DFT results

hexagonal ScVSi in P$\bar{6}$2m
functional: r2SCAN
bulk modulus B$_0$: 123 GPa

monoclinic CuNiTe$_2$O$_8$ in P2$_1$/c
functional: HSE06
theoretical electronic band gap: 2.42 eV

monoclinic CoP$_2$I$_6$ in C2/c
functional: r2SCAN+U+rVV10
formation energy per atom: -0.07 eV per atom

trigonal BeC$_4$O in P3m1
functional: PBE
magnetic moment per atom: 0.00 Bohr magnetons per atom

Mg(ClO4)2 in I-4m2, compare: mixture
functional: PBEsol
volume calculated with the PBEsol functional: 11.91 A^3/atom
E$_f$ (PBEsol): -0.489 eV per atom
expt.: Mg(ClO4)2 (P21/c): formation enthalpy -588.3 kJ/mol, or -0.5543 eV/atom (298 K); Mg(ClO4)2 (P21/c): volume 12.82 Å³/atom (296 K, diffraction)

tetragonal Ti$_5$AlSb$_2$ in I4/mcm, double counting: fixed, kelvin: 600
functional: PBEsol+DMFT at 600 K with a fixed double counting, paramagnetic
band gap of the paramagnetic state from DMFT: 0.0 eV
m*/m$_{band}$ (DMFT): 1.3
γ per formula unit (DMFT): 17.2 mJ/(mol K²)
largest dynamically screened local magnetic moment along a single axis in the paramagnetic phase (DMFT): 0.2 Bohr magnetons
largest unscreened (instantaneous) local moment along one axis within DMFT: 1.68 Bohr magnetons

hexagonal LuFeBe$_4$ in P$\bar{6}$m2
functional: r2SCAN
crystal density: 6.25 g cm⁻³
energy relative to competing phases: 98 meV atom⁻¹
cohesive energy per atom: 4.12 eV per atom
density of states at the Fermi energy: 0.09 per eV per atom

YCuAl in P-62m
functional: PBE
volume per atom: 19.3 A^3/atom

orthorhombic Sc$_3$Pd$_4$Ge$_4$ in Immm
functional: r2SCAN
crystal density: 7.51 g cm⁻³
cohesive energy per atom: 4.86 eV per atom
density of states at the Fermi energy: 0.551 per eV per atom

Cu2SiO4 in I41/a
functional: BEEF-vdW
crystal density: 4.38 g cm⁻³

MnOF in P41212
functional: r2SCAN+U
magnetic moment per atom: 1.33 Bohr magnetons per atom

tetragonal Sr$_2$FeRuO$_4$ in I4/mmm
functional: r2SCAN
theoretical lowest direct bandgap: 0.25 eV

triclinic NH$_4$SF$_3$ in P$\bar{1}$
functional: r2SCAN+D4
volume per atom: 9.5 A^3/atom

orthorhombic Li$_2$CrO$_3$ in Fddd
functional: r2SCAN
maximum atomic magnetic moment μ$_{max}$: 1.64 Bohr magnetons
magnetization: 0.00 T
FM stabilisation energy against the most favourable competing order: -12 meV per magnetic atom

cubic ZrPb$_3$ in Pm$\bar{3}$m
functional: PBE
formation energy per atom: 0.14 eV per atom

orthorhombic TiMoB$_2$ in Pmc2$_1$
functional: r2SCAN
volume per atom: 10.3 A^3/atom

LiMn2GeN in P4/mmm
functional: r2SCAN
transport spin polarization for the optimal current direction: 33 %
maximal altermagnetic spin-splitting energy: 1.88 eV
mean altermagnetic band splitting: 0.542 eV
stabilization energy of the best altermagnetic state over the best non-altermagnetic state: 53.4 meV per magnetic atom

monoclinic YZrTaO$_6$ in C2/c
functional: r2SCAN
crystal density: 6.66 g cm⁻³
energy relative to competing phases: 99 meV atom⁻¹
cohesive energy per atom: 7.39 eV per atom

monoclinic PbBi$_2$S$_4$ in C2/m
functional: HSE06
theoretical electronic band gap: 1.61 eV

orthorhombic TaVMo$_2$B$_4$ in Amm2
functional: r2SCAN
magnetic moment per atom: 0.00 Bohr magnetons per atom

orthorhombic Ba$_8$(O$_2$)$_9$ in Fmmm, start: HSE06
functional: G₀W₀@HSE06
lowest direct HSE06+G0W0 bandgap: 1.77 eV
difference between the lowest direct and fundamental band gaps (E$_{dir}$ − E$_g$) from G₀W₀ on top of HSE06: 0.00 eV

monoclinic iron(II) fluoride (FeF$_2$) in C2/m
functional: r2SCAN+U
crystal density: 4.13 g cm⁻³
energy relative to competing phases: 24 meV atom⁻¹
expt.: FeF2 (rutile, P42/mnm): density 4.28 g/cm³

orthorhombic cesium calcium chloride (CsCaCl$_3$) in Cmcm
functional: r2SCAN+rVV10
crystal density: 3.06 g cm⁻³
energy relative to competing phases: 29 meV atom⁻¹
cohesive energy per atom: 4.05 eV per atom
expt.: CsCaCl3 (Pm-3m): density 2.9 g/cm³

tetragonal sodium manganese trifluoride (NaMnF$_3$) in I4/mcm, transition: Néel
functional: r2SCAN+U fit to orders, Monte Carlo
Néel temperature from energy mapping: 80 K
expt.: NaMnF3 (orthorhombic perovskite, Pnma): Néel temperature 66.7 K (canted antiferromagnet)